Calculated properties

| formula | space group | case | measured | method | remark | calculated Eg^dir [eV] |
|---|---|---|---|---|---|---|
| orthorhombic magnesium silicon nitride | Pna2_1, orthorhombic | +1.6% biaxial strain parallel to (001) | MgSiN2 (Pna21): smallest direct gap = 6.35 eV (film, optical transmittance) | mBJ | - | 5.492 |
| Ba2InTaO6 | P4/mmm | -0.5% biaxial strain in the (110) plane | - | HSE06@PBE | - | 3.829 |
| BaAg2TiSe4 | I222 | -3% biaxial strain in the (010) plane | - | DFT (LDA) | doubtful: the gap is so narrow that the bands may be crossed or inverted | 0.031 |
| YSc6GaN8 | Pm, monoclinic | - | - | hybrid DFT (HSE06) | - | 1.105 |
| CsLiTa2O6 | P4/mmm | on the lattice of RbLiTa2O6 | - | HSE06@PBE | - | 3.768 |
| ordered Hf0.25Zr0.75O2 | P-4m2, tetragonal | under biaxial strain of +1.5% in the (001) plane, other dimensions fixed | - | DFT-PBEsol | - | 3.916 |
| ordered In0.25Ga0.75Se | P3m1, trigonal | - | - | DFT (LDA) | - | 0.466 |
| Mg2Ga2O5 | P21/m | - | - | PBE0@PBE | - | 5.004 |
| ordered In0.5Sc0.5N | P3m1, trigonal | +1% biaxial strain parallel to (0001) | - | GW (G0W0 from PBE) | - | 2.106 |
| InGaAlP3 | P3m1, trigonal | +1% biaxial strain parallel to (0001) | - | DFT-PBE | - | 1.107 |
| ordered In0.75Ga0.25Se0.75S0.25 | P3m1, trigonal | - | - | GW (G0W0 from PBE) | - | 1.117 |
| Cu3TeS3Cl | R3m, rhombohedral | - | - | hybrid DFT (HSE06) | - | 1.968 |
| MgZn5O6 | P31m | - | - | PBE0@PBE | - | 3.609 |
| Al3NP2 | C222, orthorhombic | +2% strain applied along the [100] axis | - | DFT-PBEsol | doubtful: the gap is so narrow that the bands may be crossed or inverted | 0.309 |
| ordered W0.5Mo0.5SSe | Cm, monoclinic | +0.8% strain applied along the [010] axis | W0.5Mo0.5SSe (alloy, P63/mmc): optical gap = 1.74 eV (nanostructure, UV-Vis absorbance) | PBE+D3(BJ) | - | 1.309 |
| hafnium(IV) silicate (HfSiO4) | F-43m, cubic | - | - | GW (G0W0 from PBE) | - | 7.003 |